When cadmium germanium nitride (CdGeN₂) [P3m1] is calculated with PBE+D3(BJ), the calculated band-gap energy is 0.00 eV. We ran HSE06@PBE on K1 Li1 Nb2 O6 [R3] and found that its calculated band-gap energy is 4.60 eV. We ran GW (G₀W₀@PBEsol) on cubic cesium lead fluoride [Pm3̄m] and found that its calculated band-gap energy is 4.39 eV. When S1 Se1 Sn1 [C2/m] is calculated with LDA, the calculated band-gap energy is 0.57 eV. Experiment gives S1 Se1 Sn1 (alloy, P-3m1) a band gap of 1.59 eV (nanostructure, diffuse reflectance). When Al2 As1 In2 P2 Sb1 [Pmm2] (superlattice with a 2 + 2 repeat) is calculated with PBEsol, the calculated band-gap energy is 0.28 eV. When SnPbGe2P2As2 [Cm] (2 + 2 superlattice) is calculated with PBEsol, the calculated band-gap energy is 0.00 eV. When ordered Mg₀.₅Zn₀.₅O [P3m1] is calculated with PBE, the calculated band-gap energy is 1.76 eV. As measured, Mg0.5Zn0.5O (alloy) has a band gap of 4.5 eV (film). We ran LDA on half-Heusler TiNiSi and found that its calculated band-gap energy is 0.81 eV. When C2 Si1 Ta1 [P6₃mc] is calculated with rSCAN, the calculated band-gap energy is 0.00 eV. When Y2TaNbO8 [P-4m2] (2 + 2 superlattice) is calculated with HSE06@PBE, the calculated band-gap energy is 3.81 eV. We ran r2SCAN on Al1 Ga1 In4 Sb6 [P3m1] (superlattice with a 2 + 2 repeat) and found that its calculated band-gap energy is 0.00 eV. We ran LDA on Ge2 Ni1 Pd1 [Pmn2₁] and found that its calculated band-gap energy is 0.00 eV. When γ-titanium aluminide [P4/mmm] (superlattice with a 1 + 1 repeat) is calculated with LAK, the calculated band-gap energy is 0.00 eV. In experiments on TiAl (phase not stated), the band gap is 0 eV (metallic, no gap). When Al3 As1 P1 Sb1 [Pmm2] (superlattice with a 1 + 1 repeat) is calculated with LDA, the calculated band-gap energy is 0.69 eV. When AlGaP2O8 [C2] (1 + 1 superlattice) is calculated with HSE06@PBE, the calculated band-gap energy is 7.08 eV. We ran PBEsol on Cu1 Ni1 Rh1 [P3m1] and found that its calculated band-gap energy is 0.00 eV.